Simulation summary

## SrHf2N3 (C2/m, No. 12), Cl_N (4-fold site), 1 of 15 replaced
PBEsol results
density of states within about 0.4 eV of the Fermi level: 0.256 states/eV per atom

## HfZrAsP (R3m, No. 160), neutral V_Zr, periodic cell with 28 atoms
MS0 results
density of states within about 0.4 eV of the Fermi level: 0.310 states/eV per atom

## Ta2NbO6 (P42/mnm), neutral Ta vacancy, 36-atom cell
r2SCAN results
density of states within about 0.4 eV of the Fermi level: 0.233 states/eV per atom

## ScRuAl5 (P4/mmm, No. 123)
vdW-DF3-opt2 results
density of states within about 0.4 eV of the Fermi level: 0.379 states/eV per atom

## LaPo (lanthanum polonide) (Fm-3m, No. 225)
PBEsol results
density of states within about 0.4 eV of the Fermi level: 0.741 states/eV per atom

## L12 Fe3Ga (Pm-3m)
HSE06 results
density of states within about 0.4 eV of the Fermi level: 0.537 states/eV per atom
spin polarisation near the Fermi level: -54.00 %
largest spin moment on one atom: 2.987 μB
lab value: Fe3Ga (Fm-3m): ordered moment 1.7 μB (for Fe)

## Zr8C4O3 (C2/m, No. 12), N_C (site 3 of 3), 1 of 8 replaced
r2SCAN results
density of states within about 0.4 eV of the Fermi level: 0.352 states/eV per atom

## Ba2Sr2PdAu3 (Pmm2, No. 25)
PBEsol results
density of states within about 0.4 eV of the Fermi level: 0.557 states/eV per atom
energy of mixing from Sr4PdAu3 and Ba4PdAu3 in the Pmm2 structure: 5.740 meV/atom

## Y8PtSe3S4 (R-3m, No. 166), neutral H_i, periodic cell with 32 atoms
MVS results
density of states within about 0.4 eV of the Fermi level: 0.400 states/eV per atom

## La2TiRh4Si3 (C222, No. 21), Ge_Si (5-fold site), 1 of 9 replaced
r²SCAN+SOC results
density of states within about 0.4 eV of the Fermi level: 0.649 states/eV per atom

## In2Te (P-3m1, No. 164)
LDA (VWN) results
remark: doubtful
density of states within about 0.4 eV of the Fermi level: 0.282 states/eV per atom

## W2CrPdN (P4/mmm, No. 123)
r2SCAN results
density of states within about 0.4 eV of the Fermi level: 0.828 states/eV per atom

## NbAu (Cmme, No. 67)
GAM results
density of states within about 0.4 eV of the Fermi level: 0.675 states/eV per atom

## Pd2CoNiSn8 (I4/mmm, No. 139)
LDA results
density of states within about 0.4 eV of the Fermi level: 0.433 states/eV per atom

## B19 TiPd (Pmma), Co substituting for Pd, 12.5% Co
HSE06 results
remark: doubtful: the cells may differ in a second way, such as a distortion that only some of them made, so their differences needn't come from the stated change
density of states within about 0.4 eV of the Fermi level: 0.663 states/eV per atom

## Ti2NbMo5 (I4/mmm, No. 139), neutral Nb_Mo (next to 8 Mo), periodic cell with 32 atoms
AM05 results
density of states within about 0.4 eV of the Fermi level: 1.043 states/eV per atom

## AgGaSn2 (P4/mmm, No. 123), Ge_Sn, doped with 12.5% germanium
WC results
remark: doubtful
density of states within about 0.4 eV of the Fermi level: 0.350 states/eV per atom

## Mg3Ir2CuIn3 (P-62m, No. 189), Cd_Mg, 1 of 9 replaced
AM05 results
density of states within about 0.4 eV of the Fermi level: 0.407 states/eV per atom

## MgZrRhZn (F-43m, No. 216), neutral Zr_Zn, periodic cell with 32 atoms
r2SCAN results
density of states within about 0.4 eV of the Fermi level: 0.603 states/eV per atom

## Ga4Al4N7As (Cm, No. 8), B_Al (site 1 of 4), 1 of 8 replaced
LDA results
density of states within about 0.4 eV of the Fermi level: 0.040 states/eV per atom

## Sc4SeTe5 (C2/m, No. 12), Sb_Se, 1 of 4 replaced
PBEsol results
remark: doubtful: it relaxed to a cell whose proportions differ from the given one's by over 8%
density of states within about 0.4 eV of the Fermi level: 0.274 states/eV per atom

## Ti2Zn5Si (Pbam, No. 55)
HLE17 results
density of states within about 0.4 eV of the Fermi level: 0.442 states/eV per atom

## B2 PdCu (Pm-3m, No. 221)
HSE06 results
density of states within about 0.4 eV of the Fermi level: 0.328 states/eV per atom

## MnPt5P (P4/mmm, No. 123), Au_Pt (11-fold site), 1 of 20 replaced
r2SCAN results
density of states within about 0.4 eV of the Fermi level: 0.357 states/eV per atom
spin polarisation near the Fermi level: 21.73 %
largest spin moment on one atom: 4.313 μB